[optB88-vdW] rhombohedral BaBiO3, uniaxial strain ε = -1.6% along [0001]: average volume per atom = 17 A^3/atom [experimental value: unstrained BaBiO3 (R-3): volume 16.52 Å³/atom (diffraction)]
[rSCAN] MnGa4 (Im-3m): average volume per atom = 17 A^3/atom
[r²SCAN] NaCaCO3F (P-6m2): average electron effective mass = 0.65 mₑ
[r²SCAN] YTlSe2 (P63/mmc): frequency of the lowest Γ-point optical mode (negative values denote imaginary frequencies) = 33.37 cm-1, κl,avg (300 K) = 1.558 W/mK, basal-plane (⊥ c) lattice thermal conductivity at T = 300 K = 1.873 W/mK, c-axis κ_lat at 300 K = 0.928 W/mK, average κL at 300 K (isotopically pure) = 1.565 W/mK
[PBEsol] Ir3Mg (Cmmm), on the lattice of Ir3Zn: density of electronic states g(E) within roughly 0.2 eV on either side of the Fermi level = 0.735 states/eV per atom, Fermi velocity averaged over the Fermi surface = 5.193 10⁵ m/s, orientationally averaged unscreened plasma frequency = 7.174 eV, mean ρ0 × λ over crystal directions = 6.533 10⁻¹⁶ Ω m²
[r²SCAN+SOC] Ti2TaNbCu8 (C2/m): density of electronic states g(E) within roughly 0.4 eV on either side of the Fermi level = 0.423 states/eV per atom
[HSE06+BSE] rhombohedral LaAlO3 (R-3c), uniaxial strain ε = +1.6% along [0001]: refractive index at 589 nm including excitonic effects = 2.154 [experimental value: unstrained LaAlO3 (R-3c): refractive index 2 (at 1240 nm, spectroscopic ellipsometry)]
[r²SCAN] Cd4MgS3Te2 (R3m): average volume per atom = 29 A^3/atom
[r²SCAN] Na2Ga2OSe3 (C2): average volume per atom = 22 A^3/atom
[HSE06] BAl3P2Sb2 (Cm) (remark: doubtful): computed Eg (direct) = 0.341 eV
[HSE06] Y6Ge2TeSe3 (C2): density of electronic states g(E) within roughly 0.4 eV on either side of the Fermi level = 0.265 states/eV per atom, mixing enthalpy with respect to Immm Y3GeTe2 and Immm Y3GeSe2 = 11.37 meV per atom
[HSE06] BaAg2GeS2Te2 (C2): computed energy band gap = 1.3 eV
[MS1] BaPdLiGa (R3m): ΔHf = -0.5 eV per atom
[AM05] BaSr2CaS4 (P2/m): average volume per atom = 27 A^3/atom
[r²SCAN+rVV10] ScAlSi2O7 (C2): average volume per atom = 10 A^3/atom
[PBEsol] HfPdAgAl (F-43m), at 20 GPa: average volume per atom = 15 A^3/atom
[revM06] CaZrHf2O7 (C2), +1% biaxial strain in the (001) plane: computed Eg (direct) = 7.832 eV
[HISS] KLi2F3 (Immm): frequency of the lowest Γ-point optical mode (negative values denote imaginary frequencies) = 130.6 cm-1
[HSE06] TiSi5C6 (P3m1): ΔHf = -0.3 eV per atom
[LDA] Ta5NbAs2P4 (P1) (remark: doubtful: it includes the strain energy of another functional's geometry): ΔHf = -0.9 eV per atom
[r²SCAN] HfZrZn (P63/mmc): c-axis resistivity–mean free path product = 8.722 10⁻¹⁶ Ω m²
[DD-r²SCANH] ScBrI2 (C2/m): computed Eg (direct) = 2.893 eV
[HSE06] HfZrIn (P4/nmm): ΔHf = -0.2 eV per atom
[HSE06+BSE] CsSrH2F (P4/mmm), (001) in-plane biaxial strain of +1%: refractive index at 589 nm including excitonic effects = 1.931